First-principles data

1. BaSrCuAsO [#6], Pm-ordered, unlike-pair fraction 57%: GGA-PBEsol cell volume per atom 22.2 Å^3/atom
2. MnAl$_2$TiO$_6$ [#146], biaxial ε$_∥$ = +0.5%, (0001) plane: SevenNet-l3i5 (machine-learned potential) (remark: not the ground state) cell volume per atom 9.9 Å^3/atom
3. MgCa [#221]: DFT-LDA cell volume per atom 28.9 Å^3/atom
4. Ga$_2$Al$_4$P$_3$Sb$_3$ [#115], biaxial ε$_∥$ = -1.2%, (001) plane: r²SCAN cell volume per atom 24.2 Å^3/atom
5. Cs4TiO4 [C2/m]: MACE-MPA-0 (machine-learned potential) (remark: doubtful: it relaxed to a cell whose proportions differ from the given one's by over 8%) cell volume per atom 27.8 Å^3/atom
6. Ag$_3$Au$_5$Al$_6$ [#38], 5 GPa: GGA-PBEsol cell volume per atom 15.6 Å^3/atom
7. Ca$_2$ScCu$_4$Ge$_3$ [#115]: r²SCAN cell volume per atom 18.0 Å^3/atom
8. Ti$_5$Ta [#189], under uniaxial strain of -2.4% in the [0001] direction: HSE cell volume per atom 17.2 Å^3/atom
9. Ta$_2$RuCo$_3$Ni$_2$ [#65]: r²SCAN cell volume per atom 12.5 Å^3/atom
10. YScH2ClI3 [P3m1]: HSE06+D3 cell volume per atom 23.8 Å^3/atom
11. calcite-type nickel(II) carbonate, under uniaxial strain of +1% in the [1-100] direction: r²SCAN (remark: not the ground state) cell volume per atom 8.9 Å^3/atom; vs experiment: unstrained NiCO3 (R-3c): volume = 9.05 Å³/atom (diffraction)
12. HfCoSi [#62], biaxial ε$_∥$ = +1.2%, (001) plane: GGA-PBEsol cell volume per atom 14.2 Å^3/atom
13. Zr3Ge2SiN8 [R3m]: GGA-PBEsol cell volume per atom 11.6 Å^3/atom
14. NiAsO2 [P1], spins alternating (110) planes: GGA-PBEsol cell volume per atom 12.5 Å^3/atom
15. stannite copper cadmium germanium selenide, biaxial ε$_∥$ = +2%, (001) plane: r²SCAN cell volume per atom 23.4 Å^3/atom
16. tetragonal LiYO2 [I41/amd]: MACE-MPA-0 (machine-learned potential) cell volume per atom 13.0 Å^3/atom; vs experiment: LiYO2 (P21/c): volume = 12.87 Å³/atom (diffraction)
17. cubic double perovskite strontium aluminum niobate, biaxial ε$_∥$ = +2.25%, (111) plane: r²SCAN+rVV10 cell volume per atom 12.1 Å^3/atom
18. Li$_3$NbS$_2$Se$_2$ [#9], Cc-ordered, unlike-pair fraction 53%: r²SCAN cell volume per atom 29.0 Å^3/atom
19. HfAl8 [I4/mmm]: HISS cell volume per atom 16.7 Å^3/atom
20. MnZn$_3$S$_2$Te$_2$ [#166]: PET-OMat-S (machine-learned potential) cell volume per atom 20.4 Å^3/atom
21. NbAg$_3$Zn$_2$ [#123]: PET-OMat-S (machine-learned potential) cell volume per atom 16.7 Å^3/atom
22. manganese aluminum [#221], biaxial ε$_∥$ = -0.5%, (110) plane: r²SCAN-L cell volume per atom 12.5 Å^3/atom
23. KLaSb [#44], 6 GPa: r²SCAN cell volume per atom 31.5 Å^3/atom
24. TaFeNi$_2$ [#38]: GGA-PBEsol cell volume per atom 11.8 Å^3/atom
25. Sb$_4$TeSe$_3$Cl$_4$ [#156], biaxial ε$_∥$ = -1.6%, (0001) plane: BEEF-vdW cell volume per atom 31.8 Å^3/atom
26. C$_4$H$_4$N$_6$S$_2$ [#15], 8 GPa: r²SCAN+D3(BJ) cell volume per atom 8.9 Å^3/atom; vs experiment: C4H4N6S2 (C2/c) at ambient pressure: volume = 11.82 Å³/atom (293 K, diffraction)
27. Sr$_2$LiAgIn$_4$Sn$_2$ [#38]: GGA-PBEsol cell volume per atom 26.0 Å^3/atom
28. LaFeGa$_5$ [#123]: r²SCAN (remark: not the ground state; doubtful) cell volume per atom 18.6 Å^3/atom
29. NiCo$_6$Ge [#187], biaxial ε$_∥$ = -0.75%, (0001) plane: SevenNet-l3i5 (machine-learned potential) cell volume per atom 11.1 Å^3/atom
30. Co$_5$Mn$_3$ [#25]: PET-OMat-S (machine-learned potential) cell volume per atom 10.7 Å^3/atom
31. Mo5CrN6 [C2/m]: PET-OMat-S (machine-learned potential) cell volume per atom 9.9 Å^3/atom
32. Sr2Cr3O5 [Cmmm]: GGA-PBEsol cell volume per atom 13.5 Å^3/atom